Computed values

ordered Mg2Ta0.5Nb0.5N3 [Cm, #8], biaxially strained by +1.6% in the (100) plane
functional: DFT-PBEsol
static dielectric constant: 10.6

bismuth orthophosphate (BiPO4) [Cmcm, #63], under 4 GPa
functional: DFT (r2SCAN)
static dielectric constant: 47.4

Cs2TiIBr4Cl [I4mm]
functional: r²SCAN+D3(BJ)-ATM
static dielectric constant: 7.5

Ba2H3Br [P-3m1], +4.5% shear strain between [11-20] and [1-100]
functional: AM05
static dielectric constant: 11.9

Cu2SnO2 [C2/c, #15]
functional: DFT-PBEsol
remark: doubtful
static dielectric constant: 19.3

γ-TaNO, biaxially strained by -1.6% in the (001) plane
functional: DFT (r2SCAN)
static dielectric constant: 30.8

ordered CuHgScTe0.5S2.5 [P1, #1]
functional: DFT-PBEsol
remark: doubtful
static dielectric constant: 15.6

ZrSi5N8 [F-43m, #216]
functional: DFT-PBEsol
static dielectric constant: 15.8

LaTaN2O [Ima2]
functional: DFT (r2SCAN)
static dielectric constant: 173.0
experiment: LaTaN2O (alloy, C2/m): static permittivity = 200

β-zirconium(IV) molybdate
functional: DFT-PBEsol
static dielectric constant: 13.8

CaSnS3 [Pnma, #62]
functional: DFT-PBEsol
remark: doubtful
static dielectric constant: 34.1

RbAg3Te2 [P-3m1, #164]
functional: DFT-PBEsol
static dielectric constant: 8.1

BeZnCd2Se4 [P-42m]
functional: DFT-PBEsol
remark: doubtful
static dielectric constant: 10.4

Mg4Cd2TeSe5 [P1], -2% uniaxial strain along [001]
functional: DFT (r2SCAN)
static dielectric constant: 7.8

Ag2B2TeS2Se [C2], +1.2% biaxial strain in the (001) plane
functional: DFT-PBEsol
static dielectric constant: 12.6

KTlO2 [P-3m1, #164]
functional: DFT-PBEsol
remark: doubtful
static dielectric constant: 13.6

ordered AlP0.2As0.4Sb0.4 [Imm2, #44]
functional: DFT-PBEsol
remark: doubtful
static dielectric constant: 12.4

NaLiHgSiSe4 [I-4, #82]
functional: DFT (r2SCAN)
static dielectric constant: 11.5

Pt2IBr3 [P1], -3% biaxial strain in the (001) plane
functional: DFT-PBEsol
remark: doubtful
static dielectric constant: 9.7

K2NaIrH6 [Fm-3m], -0.8% biaxial strain in the (110) plane
functional: DFT-PBEsol
static dielectric constant: 8.5

Cs2PbBr4 [C2/m, #12], biaxially strained by +1% in the (010) plane
functional: DFT (r2SCAN)
static dielectric constant: 12.3

BaSr2CaO4 [Cmmm]
functional: DFT-PBEsol
static dielectric constant: 25.0

RbCa2Cl5 [Immm, #71]
functional: DFT-PBEsol
static dielectric constant: 8.8

KNbO3 [Amm2], +1.12% shear strain between [001] and [100]
functional: DFT-PBEsol
static dielectric constant: 80.0
experiment: unstrained KNbO3 (perovskite, Amm2): static permittivity = 700 (298 K)

RbLi2ScAs2 [P-3m1, #164]
functional: SG4
remark: doubtful
static dielectric constant: 27.5

Cs2PdH4 [P42/mnm, #136]
functional: DFT (r2SCAN)
static dielectric constant: 5.8

Sr2OIBr [Ima2, #46], biaxially strained by +0.75% in the (100) plane
functional: DFT (r2SCAN)
static dielectric constant: 10.7

LaScIn2O6 [R-3, #148]
functional: DFT-PBEsol
static dielectric constant: 16.3

MgAg2SiTe4 [I-4, #82]
functional: DFT-PBEsol
remark: doubtful
static dielectric constant: 11.6

mercuric molybdate (HgMoO4) [C2/c, #15], uniaxial strain ∥ [100]: +2.4%
functional: DFT-PBEsol
static dielectric constant: 14.0

K2NaAu3C6 [C2/m, #12]
functional: DFT-PBEsol
static dielectric constant: 9.1

KRbCu2ZrTe4 [P2]
functional: DFT-PBEsol
remark: doubtful
static dielectric constant: 10.6